DFT results

Q: What does HSE03 give for TaAl₅ (No. 38)?
A: The volume is 16.3 Å³ per atom.

Task: estimate the MACE-MPA-0 (machine-learned potential) result for Sr₃Ti₂SnO₉ (No. 164).
Answer: volume 12.7 Å³ per atom

Q: What does MN15 give for Cu2MgGeTe4 (I-42m)?
A: The volume is 28.5 Å³ per atom.

Q: What does PBEsol give for In3Al2P2Sb3 (R3m)?
A: The volume is 28.5 Å³ per atom.

Task: estimate the rMS-RPBEl result for TeO₂ (tellurium dioxide) (No. 43) (under 5 GPa pressure).
Answer: volume 15.0 Å³ per atom
Experiment gives TeO2 (P41212) at ambient pressure a volume of 14.70 Å³/atom (diffraction).

Task: estimate the PET-MAD-S 1.6 (machine-learned potential) result for K₂Ba₂BiSb (No. 115) (superlattice period 2 + 2).
Answer: volume 47.6 Å³ per atom

Q: What does MACE-MPA-0 (machine-learned potential) give for HfCr₂N (No. 129)?
A: The volume is 12.1 Å³ per atom.

Task: estimate the PBEsol result for Li₂PdIn (No. 216).
Answer: volume 15.7 Å³ per atom

Task: estimate the PBEsol result for PbSi₃Ge₄ (No. 160) ((0001) plane strained biaxially by -1.5%).
Answer: volume 23.0 Å³ per atom

Task: estimate the PBEsol result for CuMnAs (P4/nmm) (-3% biaxial strain in the (001) plane) (remark: not the ground state).
Answer: volume 12.8 Å³ per atom

Task: estimate the PBEsol result for Zr₅VNb₆ (No. 44).
Answer: volume 18.9 Å³ per atom

Q: What does r2SCAN give for NbRuSi (No. 107)?
A: The volume is 14.4 Å³ per atom.

Task: estimate the r2SCAN result for MgTiIrTl (F-43m).
Answer: volume 17.0 Å³ per atom

Q: What does r2SCAN give for Fe₃Cu (No. 139)?
A: The volume is 11.9 Å³ per atom.

Q: What does r2SCAN give for YNiSi (P-6m2) (remark: doubtful: it relaxed to a cell whose proportions differ from the given one's by over 8%)?
A: The volume is 18.2 Å³ per atom.

Task: estimate the r2SCAN result for Cu₂SnTe₃ (No. 44).
Answer: volume 28.7 Å³ per atom

Task: estimate the PET-MAD-S 1.6+D3(BJ) (machine-learned potential) result for LiHg₂AlSe₄ (No. 82).
Answer: volume 25.6 Å³ per atom

Q: What does r2SCAN give for Ca₄Pt₂FeNiN₂ (No. 139) ((001) plane strained biaxially by -0.8%)?
A: The volume is 17.3 Å³ per atom.

Task: estimate the r2SCAN result for V₃Si₂Ge₄ (No. 5).
Answer: volume 13.8 Å³ per atom

Q: What does PBEsol give for InGaAlP₃ (No. 25)?
A: The volume is 21.9 Å³ per atom.

Task: estimate the HSE12s result for Heusler ScCu₂In.
Answer: volume 16.5 Å³ per atom
As measured, it has a volume of 16.09 Å³/atom (diffraction).

Task: estimate the r2SCAN result for Zr3RhSi3Ge2 (P-62m).
Answer: volume 16.7 Å³ per atom

Q: What does HSE06 give for LaPd₄Au (No. 65)?
A: The volume is 19.0 Å³ per atom.

Q: What does HSE06 give for α-ThSi2-type lanthanum digermanide (No. 141)?
A: The volume is 23.9 Å³ per atom.

Q: What does mBEEF give for V₂Mn (No. 139)?
A: The volume is 12.0 Å³ per atom.

Task: estimate the TM result for BaGa3Si (I4mm).
Answer: volume 21.0 Å³ per atom

Task: estimate the r2SCAN result for ZrMn2O6 (P-31m) (at 2.5 GPa) (remark: not the ground state).
Answer: volume 10.2 Å³ per atom

Q: What does r2SCAN give for Ti4SiO (P2/m)?
A: The volume is 14.1 Å³ per atom.

Task: estimate the HSE06 result for Au3VSe4 (P-43m).
Answer: volume 27.8 Å³ per atom

Task: estimate the LDA result for CsTlI₂ (No. 160).
Answer: volume 44.4 Å³ per atom

Task: estimate the SCAN+rVV10 result for ZrSn₂S₄Se₂ (No. 8).
Answer: volume 24.5 Å³ per atom

Q: What does r2SCAN give for Lu₃InO₄F₄ (No. 1)?
A: The volume is 13.2 Å³ per atom.